Computed values

Sc4PbTe3 (Pm-3m)
functional: r2SCAN
atomic volume: 26 Å³ per atom

B3NAs2 (P3m1)
functional: r2SCAN
atomic volume: 11 Å³ per atom

C3H9ClSi (P21/m)
functional: rVV10
atomic volume: 11 Å³ per atom
experimental value: volume 11.72 Å³/atom (157 K, diffraction)

HfZr2S2Te4 (Cm)
functional: r2SCAN+D3(BJ)
atomic volume: 29 Å³ per atom

InPbSb (P63mc), ε_biax = -1.5% in the (0001) plane
functional: TM
atomic volume: 30 Å³ per atom

V3Ta5 (P4/mmm)
functional: PBEsol
atomic volume: 16 Å³ per atom

Mg5ZnSTe5 (P3m1)
functional: HSE06
atomic volume: 31 Å³ per atom

Nb8Fe (Fmmm), at a pressure of 8 GPa
functional: MEAM (force field)
atomic volume: 16 Å³ per atom

Ti3InN2 (P63/mmc), at a pressure of 16 GPa
functional: PBEsol
atomic volume: 12 Å³ per atom

MgGeN2 (R-3m), +1% uniaxial strain along [1-100]
functional: PET-OMat-S+D3(BJ) (machine-learned potential)
atomic volume: 9 Å³ per atom

UVC2 (Pnma), uniaxial [001] strain of +2.25%
functional: PBEsol
atomic volume: 12 Å³ per atom

SO2 (P21), at 1 GPa
functional: r2SCAN+D3(BJ)
atomic volume: 16 Å³ per atom
experimental value: SO2 (Aea2) at ambient pressure: volume 18.45 Å³/atom (143 K, diffraction)

VCrP (P-31m)
functional: r2SCAN
atomic volume: 14 Å³ per atom

VHg (P21/m)
functional: MACE-MPA-0 (machine-learned potential)
atomic volume: 18 Å³ per atom

C4H21NO6 (P21/m), at a pressure of 1 GPa
functional: r2SCAN+D4
atomic volume: 7 Å³ per atom
experimental value: C4H21NO6 (P21/m) at ambient pressure: volume 8.44 Å³/atom (190 K, diffraction)

PdPtBi2O8 (P2/m), ε_biax = +0.5% in the (100) plane
functional: PET-OMAD-S (machine-learned potential)
atomic volume: 13 Å³ per atom

tantalum dioxide (R-3m)
functional: HSE06+D3(BJ)
atomic volume: 12 Å³ per atom
experimental value: TaO2 (I41/a): volume 11.31 Å³/atom (diffraction)

Cu2GaBSe4 (Ama2)
functional: PBEsol
atomic volume: 19 Å³ per atom

Zr2V3Mo2 (R-3m)
functional: HSE06
remark: doubtful: this method may have relaxed the cell to another structure than the given one
atomic volume: 16 Å³ per atom

ordered Ta0.25Nb0.75As0.25P0.75 (Cm), ε_biax = -3% in the (001) plane
functional: PET-MAD-S 1.6 (machine-learned potential)
atomic volume: 16 Å³ per atom

ordered Hg0.5Zn0.5Se (R3m)
functional: HSE06
atomic volume: 26 Å³ per atom

divanadium phosphide (Pnma)
functional: r2SCAN
atomic volume: 13 Å³ per atom

SiO2 (P212121), +2% biaxial strain in the (010) plane
functional: BKS (force field)
atomic volume: 14 Å³ per atom
experimental value: unstrained SiO2 (P3221): volume 12.57 Å³/atom (diffraction)

ε-indium monoselenide
functional: PBEsol+D3(BJ)
atomic volume: 28 Å³ per atom